Simulation summary

DFT-HSE06 gives SrZrO3 (strontium zirconium oxide) (Pnma, No. 62) a computed minimum direct band gap of 5.34 eV and a bandgap calculated with spin–orbit coupling (SOC) of 5.31 eV.
r²SCAN, for its lowest face predicts that N18O6Rb2Zr21 (P-62m, No. 189) has a surface energy of 0.14 J/m² and an electron work function of 2.31 eV.
r²SCAN+D4 gives gold bismuth antimonide (Au5Bi2Sb4) (C2/c, No. 15) a heat of formation of 0.02 eV per atom.
HSE06+D3 gives P2O3 (diphosphorus trioxide) (P-1, No. 2) a computed minimum direct band gap of 1.79 eV and a density of 2.69 g/cm3. As measured, P2O3 (P21/m) has a density of 2.135 g/cm³ (294 K, dilatometry).
DFT-r2SCAN gives nickel rhodium oxide (NiRh3O8) (P2, No. 3) a density of 6.89 g/cm3, an energy above the lowest-energy combination of other phases of 60 meV/atom, a cohesive energy Ec of 4.52 eV per atom and a DOS at the Fermi level of 0.26 per eV per atom.
GW (G₀W₀@r²SCAN) predicts that LaTaO4 (lanthanum orthotantalate) (C2/c, No. 15) has a computed Eg of 6.24 eV.
DFT-HSE06 predicts that LiAsTeO6 (R3) has a computed minimum direct band gap of 3.25 eV and a bandgap calculated with spin–orbit coupling (SOC) of 3.21 eV.
the study of a defect in DD-RSH-CAM (with r²SCAN+rVV10's lattice and size correction) gives H in an interstitial position in indium aluminum arsenide (In2AlAs3) (Cmc21, No. 36) an EC − ED (DD-RSH-CAM) of 0.39 eV, a defect acceptor ionization energy EA − EV from DD-RSH-CAM of 1.01 eV, a deepest defect level from the nearest band edge (DD-RSH-CAM) of 0.39 eV and a DD-RSH-CAM formation energy of H_i⁺ at the VBM referenced to H2 gas of 1.04 eV.
DFT-PBEsol predicts that Ir3AlSi3 (P41) has a G of 103 GPa and an elastic modulus (E) of 265 GPa.
DFT-r2SCAN gives samarium nickel antimonide (Sm3Ni3Sb4) (I-43d, No. 220) a density of 8.44 g/cm3, an energy above the lowest-energy combination of other phases of 35 meV/atom and a DOS at the Fermi level of 0.61 per eV per atom.
r²SCAN+U gives MoSi2O7 (Cc) a density of 2.99 g/cm3 and an energy above the lowest-energy combination of other phases of 38 meV/atom.
DFT-r2SCAN gives the LiMo3N2O2(101) surface (P21/m, No. 11) (remark: perhaps lowered by a distortion) a surface energy per unit area of 2.22 J/m².
derived from HSE06, and from the study of self-trapping (r²SCAN, with the carrier's self-interaction removed) gives Mg2As2O7 (P21/c) a computed band gap minus the self-trapped hole level depth of 2.96 eV.
DFT-r2SCAN gives CaPrAlO4 (I4mm) (remark: 4f moments left out) a magnetic moment per atom of 0.00 Bohr magnetons per atom.
DFT-r2SCAN predicts that intermetallic Mo5Re (P21/m, No. 11) has a heat of formation of 0.03 eV per atom.
DFT-HSE06 gives Ba3Bi4Br8I4Sr9 (C2/m, No. 12) a volume per atom of 42.2 Å^3/atom.
RPA, on RPBE's structures gives the intermetallic NiPtCuIn(111) surface (Pmmm, No. 47) (sites: 2) an adsorption energy of CO in the random phase approximation of -1.24 eV.
r²SCAN+rVV10 predicts that Li4CdGe2Te2Se5 (Cc) has a computed Eg of 2.03 eV.
DFT-HSE06 predicts that Ga2ZrSe4 (R3m) has a volume per atom of 25.5 Å^3/atom.
DFT-r2SCAN gives scandium tantalum carbide (Sc4Ta3C7) (P2/m, No. 10) (no spin) a density of 7.94 g/cm3, a cohesive energy Ec of 7.44 eV per atom and a DOS at the Fermi level of 0.158 per eV per atom.
r²SCAN+rVV10 gives beta-gallium(II) selenide (P63/mmc, No. 194) a volume per atom of 24.5 Å^3/atom. Measurements on it find a volume of 24.24 Å³/atom (diffraction).
DFT-r2SCAN gives Ca3TeO6 (tricalcium tellurate) (Ia-3, No. 206) a magnetic moment per atom of 0.00 Bohr magnetons per atom.
DFT-r2SCAN gives calcium bismuth niobium oxide (Ca2BiNbO6) (R3, No. 146) a G of 47 GPa and an elastic modulus (E) of 125 GPa.
the study of doping limits (r²SCAN, against HSE06's band edges) predicts that barium hafnium nitride (BaHfN2) (P4/nmm, No. 129) has a p-type doping limit above the VBM of 0.33 eV, an E_CBM − E_pin for n-type doping of -0.84 eV and a higher of the two doping limits, each measured into the gap from its band edge of 0.33 eV.